Within isotropic Eliashberg theory in r²SCAN, LiHfAu₄ (space group C2/m, #12) is found to have a superconducting T_c within the isotropic approximation to Eliashberg theory of 0.0 K.
Within isotropic Eliashberg theory in r²SCAN, Sc₆Bi₅Te (space group P6̄2m, #189) is found to have a superconducting T_c within the isotropic approximation to Eliashberg theory of 0.0 K.
Within isotropic Eliashberg theory in r²SCAN, NaSc₂S₃ (space group P6₃/mmc, #194) is found to have a superconducting T_c within the isotropic approximation to Eliashberg theory of 0.2 K.
Ti₂CN (space group P4/mmm, #123) was studied in isotropic Eliashberg theory in r²SCAN, where its superconducting T_c within the isotropic approximation to Eliashberg theory equals 2.6 K.
Within isotropic Eliashberg theory in r²SCAN, Nb₃GaN (space group Cmcm, #63) is found to have a superconducting T_c within the isotropic approximation to Eliashberg theory of 3.1 K.
Within Eliashberg theory (on r²SCAN's linear response, with PBEsol's spin-orbit correction), Sc₄Te₄Se (space group I4/m, #87) (spin-orbit: if heavy) is found to have a superconducting T_c within the isotropic approximation to Eliashberg theory of 0.2 K, a r2SCAN superconducting critical temperature from the anisotropic Eliashberg equations with any spin–orbit coupling (SOC) correction applied of 0.3 K, a dimensionless e-ph coupling constant of 0.38, an ω_log (r2SCAN, with any SOC correction) of 15.2 meV, a r2SCAN electronic specific heat coefficient γ, including any spin-orbit correction of 17.48 mJ/(mol K²) and a r2SCAN London penetration depth λ_L in the clean limit, including any SOC correction of 73 nm.
Within isotropic Eliashberg theory in PBEsol, InSb₄Te₇ (space group P3̄m1, #164) is found to have a superconducting T_c within the isotropic approximation to Eliashberg theory of 1.3 K.
HfTi₂N₃ (space group P3̄m1, #164) (spin-orbit: if heavy) was studied in Eliashberg theory (on r²SCAN's linear response, with PBEsol's spin-orbit correction), where its superconducting T_c within the isotropic approximation to Eliashberg theory equals 11.7 K, its r2SCAN superconducting critical temperature from the anisotropic Eliashberg equations with any spin–orbit coupling (SOC) correction applied equals 11.9 K, its dimensionless e-ph coupling constant equals 0.80, its ω_log (r2SCAN, with any SOC correction) equals 29.1 meV, its r2SCAN electronic specific heat coefficient γ, including any spin-orbit correction equals 9.13 mJ/(mol K²) and its r2SCAN London penetration depth λ_L in the clean limit, including any SOC correction equals 40 nm.
LaHg₂ (space group P6/mmm, #191) was studied in isotropic Eliashberg theory in PBEsol, where its superconducting T_c within the isotropic approximation to Eliashberg theory equals 2.1 K.
Within isotropic Eliashberg theory in r²SCAN, ordered Zr₀.₂₅Ti₀.₇₅N (space group R3̄m, #166) is found to have a superconducting T_c within the isotropic approximation to Eliashberg theory of 12.2 K.
Sc4TiN5 (space group R-3m) (spin-orbit: if heavy) was studied in isotropic Eliashberg theory in r²SCAN, where its superconducting T_c within the isotropic approximation to Eliashberg theory equals 0.3 K.
Within isotropic Eliashberg theory in PBEsol, Sc₂HfS₄ (space group Cmmm, #65) is found to have a superconducting T_c within the isotropic approximation to Eliashberg theory of 1.6 K.
Cu₅In (space group P6̄2m, #189) was studied in isotropic Eliashberg theory in r²SCAN, where its superconducting T_c within the isotropic approximation to Eliashberg theory equals 0.0 K.
Within isotropic Eliashberg theory in r²SCAN, Y₂SCl₂ (space group R3̄m, #166) is found to have a superconducting T_c within the isotropic approximation to Eliashberg theory of 3.6 K.
Within isotropic Eliashberg theory in r²SCAN, TbCoGa₅ (space group P4/mmm, #123) is found to have a superconducting T_c within the isotropic approximation to Eliashberg theory of 0.0 K.
SrCoGa4 (space group Pmma) was studied in isotropic Eliashberg theory in r²SCAN, where its superconducting T_c within the isotropic approximation to Eliashberg theory equals 0.5 K.
Within isotropic Eliashberg theory in r²SCAN, InTi₃N₂ (space group P6₃/mmc, #194) is found to have a superconducting T_c within the isotropic approximation to Eliashberg theory of 7.5 K.
Within isotropic Eliashberg theory in r²SCAN, Sc₃MgO (space group Pm3̄m, #221) is found to have a superconducting T_c within the isotropic approximation to Eliashberg theory of 0.0 K.
Within isotropic Eliashberg theory in r²SCAN, Nb₄BeC₂ (space group Cmcm, #63) is found to have a superconducting T_c within the isotropic approximation to Eliashberg theory of 0.2 K.
Nb5N4 (space group I4/m) was studied in isotropic Eliashberg theory in r²SCAN, where its superconducting T_c within the isotropic approximation to Eliashberg theory equals 19.8 K. In the lab, NbN0.8 (alloy, tetragonal, I4/mmm) shows a superconducting temperature of 8.9 K.
Pd3Te4 (space group P-3m1) (spin-orbit: if heavy) was studied in Eliashberg theory (on r²SCAN's linear response, with PBEsol's spin-orbit correction), where its superconducting T_c within the isotropic approximation to Eliashberg theory equals 1.8 K, its r2SCAN superconducting critical temperature from the anisotropic Eliashberg equations with any spin–orbit coupling (SOC) correction applied equals 2.0 K, its dimensionless e-ph coupling constant equals 0.63, its ω_log (r2SCAN, with any SOC correction) equals 9.3 meV, its r2SCAN electronic specific heat coefficient γ, including any spin-orbit correction equals 13.44 mJ/(mol K²) and its r2SCAN London penetration depth λ_L in the clean limit, including any SOC correction equals 57 nm. Measurements on Pd1.5Te2 (alloy) find a superconducting temperature of 2.21 K.
ruthenium diboride (RuB₂) (space group Pmmn, #59) was studied in isotropic Eliashberg theory in r²SCAN, where its superconducting T_c within the isotropic approximation to Eliashberg theory equals 0.5 K. Measurements on it find a superconducting temperature of 1.5 K (by magnetic susceptibility, on a polycrystal).
Hf₅Ga₂C₃ (space group R3̄m, #166) was studied in isotropic Eliashberg theory in r²SCAN, where its superconducting T_c within the isotropic approximation to Eliashberg theory equals 0.0 K.
Within isotropic Eliashberg theory in r²SCAN, LaRhGa4Ge2 (space group P4/mmm) is found to have a superconducting T_c within the isotropic approximation to Eliashberg theory of 2.5 K.
Within Eliashberg theory (on r²SCAN's linear response, with PBEsol's spin-orbit correction), Ta₂W₃Re₂ (space group I4/mmm, #139) (spin-orbit: if heavy) is found to have a superconducting T_c within the isotropic approximation to Eliashberg theory of 1.1 K, a r2SCAN superconducting critical temperature from the anisotropic Eliashberg equations with any spin–orbit coupling (SOC) correction applied of 2.4 K, a dimensionless e-ph coupling constant of 0.48, an ω_log (r2SCAN, with any SOC correction) of 17.2 meV, a r2SCAN electronic specific heat coefficient γ, including any spin-orbit correction of 11.67 mJ/(mol K²) and a r2SCAN London penetration depth λ_L in the clean limit, including any SOC correction of 59 nm.
Within isotropic Eliashberg theory in r²SCAN, Sc2AsS (space group R-3m) is found to have a superconducting T_c within the isotropic approximation to Eliashberg theory of 0.0 K.
Within isotropic Eliashberg theory in PBEsol, hexagonal ZrP (space group P63/mmc) is found to have a superconducting T_c within the isotropic approximation to Eliashberg theory of 0.0 K.
Ni5Al2Ge (space group Cmmm) (spin-orbit: if heavy) was studied in isotropic Eliashberg theory in r²SCAN, where its superconducting T_c within the isotropic approximation to Eliashberg theory equals 0.0 K.
Within isotropic Eliashberg theory in r²SCAN, DyAuIn2 (space group Cmcm) is found to have a superconducting T_c within the isotropic approximation to Eliashberg theory of 0.3 K.
ScTi₂Al₅ (space group P4/mmm, #123) was studied in isotropic Eliashberg theory in PBEsol, where its superconducting T_c within the isotropic approximation to Eliashberg theory equals 0.0 K.
La2Cu15Al2 (space group R-3m) was studied in isotropic Eliashberg theory in PBEsol, where its superconducting T_c within the isotropic approximation to Eliashberg theory equals 0.8 K.
C40 NbSi2 (space group P6222) was studied in isotropic Eliashberg theory in r²SCAN, where its superconducting T_c within the isotropic approximation to Eliashberg theory equals 0.2 K. In the lab, it shows a superconducting temperature of 0.13 K.